DFT results

Si₅C (space group P6̄m2, no. 187), -2% uniaxial strain along [1-100] by DFT-r2SCAN => volume per atom 17 Å^3/atom
Zr₂CoIr₃In₂ (space group C222, no. 21) by DFT-PBEsol => computed electronic band gap 0.0 eV
Cd2Hg2SeS3 (space group C2) by DFT-PBEsol => formation energy -0.4 eV atom⁻¹
Bi₂Se₃ (space group P3̄m1, no. 164) by PBEsol on HSE06 bands + spin-orbit coupling => electron mobility averaged over all directions at 300 K 429.6 cm²/(V s), electron mobility (⊥ c, 300 K) 540.1 cm²/(V s), electron mobility μe in the c direction at 300 K 208.4 cm²/(V s), direction-averaged hole drift mobility at 300 K 129.5 cm²/(V s), in-plane (ab) hole mobility at 300 K 140.0 cm²/(V s), hole mobility parallel to c at T = 300 K 108.6 cm²/(V s); vs measured: Bi2Se3 (R-3m): electron mobility = 809 cm²/(V s) (single crystal, 2.1e+19 carriers per cm³, in the basal plane, 300 K, Hall mobility, n-type), hole mobility = 40 cm²/(V s), hole mobility = 400 cm²/(V s) (298 K); Bi2Se3 (rhombohedral, R-3m): electron mobility = 600 cm²/(V s) (300 K)
TaCoSi (space group Cmcm, no. 63) by MACE-MPA-0 (machine-learned potential) => formation energy -0.6 eV atom⁻¹
Ca₂In₂S₅ (space group P3̄m1, no. 164), -0.8% biaxial strain in the (0001) plane by r²SCAN+D3(BJ)-ATM => volume per atom 25 Å^3/atom
Sc₂Te (space group P3̄m1, no. 164) by MS-PBEl => volume per atom 27 Å^3/atom
CoNiIr₄ (space group P4/mmm, no. 123) by MACE-MPA-0 (machine-learned potential) => lowest ω_opt(Γ) (< 0 if imaginary) 69.18 cm^-1
HfSn2GeO8 (space group Cmm2) by GAM (remark: doubtful: it includes the strain energy of another functional's geometry) => formation energy -1.8 eV atom⁻¹
SrTiSi₂O₇ (space group Cmcm, no. 63), +0.75% uniaxial strain along [001] by DFT-PBEsol => computed electronic band gap 3.8 eV
Al₈PAs₆Sb (space group R3m, no. 160) by DFT-r2SCAN => lowest ω_opt(Γ) (< 0 if imaginary) 36.73 cm^-1, Tr(κL)/3 at 300 K 42.08 W/m·K, lattice contribution to the thermal conductivity normal to the c axis at 300 K 50.78 W/m·K, lattice thermal conductivity κL along c at 300 K 24.68 W/m·K, isotopically pure lattice thermal conductivity κ_pure at 300 K, averaged over x, y and z 42.33 W/m·K
ZrPt₂S₅Se (space group P3m1, no. 156) by vdW-DF3-opt2 => DOS within ~0.2 eV of EF 0.131 states/eV per atom
HfPd (space group P4/nmm, no. 129) by r²SCAN+rVV10 => formation energy -0.6 eV atom⁻¹; vs measured: HfPd (Cmcm): formation enthalpy = -0.6986 eV/atom (high-temperature mixing calorimetry at 1400 K)
ScPO₄ (space group Cmmm, no. 65) by WC => formation energy -2.5 eV atom⁻¹
MgBe2SeS2 (space group Cc), +2.4% uniaxial strain along [001], other dimensions held by DFT-HSE06 => lowest ω_opt(Γ) (< 0 if imaginary) 96.38 cm^-1
Pb3Se2Te (space group P-3m1) by PET-OMAD-S (machine-learned potential) => formation energy -0.5 eV atom⁻¹
Ta₂NbCN₂ (space group Pm, no. 6) by MS-PBEl => volume per atom 12 Å^3/atom
SnSi3 (space group Imm2), +0.8% uniaxial strain along [001] by DFT-PBEsol (remark: without LO-TO splitting) => highest optical phonon frequency at Γ 459 cm^-1
VMo₂CrO₆ (space group R3, no. 146), at 2 GPa by HSE12s => DOS within ~0.2 eV of EF 0.332 states/eV per atom
CaMnCl6 (space group C2) by r²SCAN+rVV10 => mean nearest-neighbour (NN) separation for chlorine 2.283 Å
WMoCoAl (space group F4̄3m, no. 216) by DFT-HSE06 => compression modulus 244 GPa
MoCoRh₅Pb (space group Pmmm, no. 47) by DFT-PBEsol => lowest ω_opt(Γ) (< 0 if imaginary) 99.41 cm^-1
LiCu3 (space group R-3m) by HISS => DOS within ~0.4 eV of EF 0.222 states/eV per atom
Ga4AlN5 (space group I-4) by DFT-r2SCAN => mean high-frequency relative permittivity 5.185, n_avg (long-wavelength limit, mean over directions) 2.277, birefringence (ne − no) 0.000; vs measured: Al0.2Ga0.8N (alloy, P63mc): electronic permittivity = 4.65 (film, along c, infrared reflectance fit)
Li₅PS (space group P4/mmm, no. 123), +1.6% uniaxial strain along [001] by vdW-DF-cx => strain energy 0.584 meV atom⁻¹, uniaxial stress σ (positive in tension) 0.930 GPa
BaSrAg₂As₂ (space group P3̄m1, no. 164) by DFT-PBEsol (remark: without LO-TO splitting) => highest optical phonon frequency at Γ 175 cm^-1
rock-salt InSe, +0.75% biaxial strain in the (001) plane by optB88-vdW => DOS within ~0.2 eV of EF 0.535 states/eV per atom, average Fermi velocity 7.793 10⁵ m/s
VAu₃ (space group I4/mmm, no. 139) by DFT-PBEsol (remark: not the ground state) => net magnetic moment μ 0.6 μB/atom
LiPdAu6 (space group I4/mmm) by DFT-PBEsol => computed electronic band gap 0.0 eV
MoC (space group Cmcm, no. 63), at 4 GPa by r²SCAN+SOC => DOS within ~0.2 eV of EF 0.469 states/eV per atom, average Fermi velocity 6.132 10⁵ m/s
AgCuGa2O4 (space group P-6m2) by MACE-MPA-0 (machine-learned potential) => volume per atom 12 Å^3/atom
Ti6Ga2O (space group P-3m1) by r²SCAN+D3(BJ) => formation energy -1.0 eV atom⁻¹